First-principles data

monoclinic GeSi2N4 (Cc, #9), substitutional antimony on the silicon site (Sb_Si) (site 2 of 2), 1 in every 8 substituted | TASK | largest local spin magnetic moment μ_spin 0.204 μ_B
monoclinic VHfO4(001) slab (P21, #4), film 5.0 angstroms in thickness | r2SCAN | largest local spin magnetic moment μ_spin 0.843 μ_B
monoclinic Mg4EuSrSb4 (P2/m, #10) | PW91+U | largest local spin magnetic moment μ_spin 6.746 μ_B
rhombohedral copper chromium disulfide (R3m, #160), ε_biaxial = +3%, strain plane (0001) | PBEsol | largest local spin magnetic moment μ_spin 2.860 μ_B [measured: unstrained CuCrS2 (R3m): ordered moment 2.37 μB (for Cr, by neutron diffraction)]
monoclinic nickel(II) metavanadate (C2/m, #12), freestanding sheet, 2-layer-thick film | LDA | largest local spin magnetic moment μ_spin 1.465 μ_B
KMgP (Cmme), neutral H interstitial, under -4.5% of biaxial strain in the (110) plane (on the ordered crystal's own axes), 24-atom cell | PBEsol | largest local spin magnetic moment μ_spin 0.139 μ_B
trigonal CrAsBr (P3m1, #156), freestanding sheet, 4-layer-thick film | rev-vdW-DF2 | largest local spin magnetic moment μ_spin 2.456 μ_B
monoclinic MnCdSeTe (Cm, #8) | PBEsol | largest local spin magnetic moment μ_spin 3.945 μ_B
monoclinic cesium trichlorochromate(II) (C2/m, #12) | PBEsol (remark: not the ground state) | largest local spin magnetic moment μ_spin 3.310 μ_B [measured: CsCrCl3 (phase not stated): ordered moment 3.2 μB (for Cr, neutron diffraction)]
NbCrSe2S2, freestanding sheet | HSEsol | largest local spin magnetic moment μ_spin 2.941 μ_B
cubic NiVSi(110) slab (F-43m, #216), film 7.7 angstroms in thickness | PBE | largest local spin magnetic moment μ_spin 0.000 μ_B
orthorhombic MnCd3Te4 (Pmm2, #25) | r2SCAN | largest local spin magnetic moment μ_spin 4.394 μ_B
Na3Sb (Cmcm), neutral Sb interstitial, under -1.2% of biaxial strain in the (11-20) plane, 32-atom cell | PBE0 | largest local spin magnetic moment μ_spin 0.128 μ_B
ilmenite NiTiO3 (R-3) | r2SCAN (remark: not the ground state) | largest local spin magnetic moment μ_spin 1.627 μ_B [measured: ordered moment 2.25 μB (ilmenite, for Ni)]
Li2VAlO4, (100) film, about 10 Å thick (on the ordered crystal's own axes) | r2SCAN | largest local spin magnetic moment μ_spin 1.452 μ_B
hexagonal gadolinium(III) oxide(0001) slab, film 11.7 angstroms in thickness | r2SCAN+rVV10 | largest local spin magnetic moment μ_spin 6.753 μ_B
rutile manganous fluoride (P42/mnm, #136) | r2SCAN | largest local spin magnetic moment μ_spin 4.216 μ_B [measured: ordered moment 5 μB (rutile, for Mn)]
α-copper(II) metavanadate(100) slab, film 13.3 angstroms in thickness | r2SCAN+D3(BJ) (remark: doubtful) | largest local spin magnetic moment μ_spin 0.634 μ_B
rhombohedral Ga4Sc12CN15 (R3m, #160) | SCAN | largest local spin magnetic moment μ_spin 0.301 μ_B
Cu2PtWO6 (R-3), neutral Cu vacancy, 40-atom cell | PBEsol | largest local spin magnetic moment μ_spin 0.220 μ_B
tetragonal NbVO4 (I-4m2, #119) | HSE06 | largest local spin magnetic moment μ_spin 1.859 μ_B
spinel cadmium dichromium tetraoxide (Fd-3m, #227) | vdW-DF | largest local spin magnetic moment μ_spin 2.856 μ_B
rhombohedral AlGaIn2O6 (R3, #146), substitutional cadmium on the indium site (Cd_In) (site 2 of 2), 1 in every 8 substituted | PBE+D3 | largest local spin magnetic moment μ_spin 0.123 μ_B
CaCuF4 (I4/mcm) | revPBE+D3 | largest local spin magnetic moment μ_spin 0.680 μ_B